DFT results

As measured, Co (Fm-3m) has a volume of 11.13 Å³/atom (diffraction). fcc Co (spin polarization neglected) was studied in r2SCAN, where its average volume per atom equals 9.9 Å3/atom.
Within revTPSS, CuAu-ordered GaAlN2 (P-4m2) (+1.5% uniaxial strain along [001]) is found to have an average volume per atom of 11.1 Å3/atom.
TiSiC₂ (P3m1, #156) was studied in r2SCAN, where its average volume per atom equals 11.7 Å3/atom.
Sc2V2CoCu (P4/mmm) was studied in PET-OMat-S (machine-learned potential), where its average volume per atom equals 15.6 Å3/atom.
In experiments on unstrained HAlO2 (Cmc21), the volume is 8.16 Å³/atom (diffraction). Within LDA, HAlO₂ (Cmc2₁, #36) (under biaxial strain of +0.8% in the (010) plane) is found to have an average volume per atom of 7.6 Å3/atom.
MgMnV4O8 (Imm2) was studied in PBE+U, where its average volume per atom equals 11.4 Å3/atom.
Sn4S2SeTe (Pm) was studied in rev-vdW-DF2, where its average volume per atom equals 27.6 Å3/atom.
LiTiV2O6 (Cm) was studied in PBEsol, where its average volume per atom equals 10.3 Å3/atom.
HfSi₆C₇ (R3m, #160) was studied in PET-OMAD-S (machine-learned potential), where its average volume per atom equals 11.1 Å3/atom.
Within PBEsol, Ge₈S₃Se₂Te₃ (C2/m, #12) (1.5 GPa) is found to have an average volume per atom of 21.6 Å3/atom.
In the lab, FeVO4 (Cmcm) at ambient pressure shows a volume of 11.86 Å³/atom (diffraction). FeVO₄ (Cmmm, #65) (15 GPa) was studied in PBEsol, where its average volume per atom equals 8.7 Å3/atom.
CaCdCr₄O₈ (Pmmn, #59) was studied in PBE+U, where its average volume per atom equals 12.2 Å3/atom.
Measurements on Sn (I41/amd) find a volume of 27.06 Å³/atom (298 K, diffraction). Within PBEsol, simple cubic Sn is found to have an average volume per atom of 28.0 Å3/atom.
Within PBE, Sr2IrNiO6 (I4/m) (at 12 GPa) is found to have an average volume per atom of 11.5 Å3/atom.
AlGaP2 (P-4m2) (-1% biaxial strain in the (001) plane) was studied in PET-OMat-S (machine-learned potential), where its average volume per atom equals 20.6 Å3/atom.
Within GFN1-xTB (tight binding), InGa3O6 (R-3) (R-3 order with 50% unlike pairs) is found to have an average volume per atom of 11.0 Å3/atom.
Within PET-MAD-S 1.6 (machine-learned potential), Ti₄TaW₃C₄ (Cm, #8) (under biaxial strain of +2% in the (001) plane) is found to have an average volume per atom of 13.0 Å3/atom.
Within rigid-ion Morse (force field), CaSrSn₂O₆ (Amm2, #38) is found to have an average volume per atom of 13.2 Å3/atom.
Within LDA, ordered PbSi₀.₅Ge₁.₅ (P3m1, #156) is found to have an average volume per atom of 27.0 Å3/atom.
Within PBEsol, Hf₂ZrTaO₈ (Amm2, #38) is found to have an average volume per atom of 10.8 Å3/atom.
Within MACE-MPA-0 (machine-learned potential), MnFePdNi₅ (Immm, #71) is found to have an average volume per atom of 12.0 Å3/atom.
BaSnO₂S (P4/mmm, #123) (1.5 GPa) was studied in SevenNet-l3i5 (machine-learned potential), where its average volume per atom equals 18.2 Å3/atom.
Within PET-MAD-S 1.6 (machine-learned potential), AgAsF4 (Cmmm) is found to have an average volume per atom of 15.9 Å3/atom.
Within PET-MAD-S 1.6 (machine-learned potential), ZrTaNbN₃ (C2/c, #15) is found to have an average volume per atom of 11.3 Å3/atom.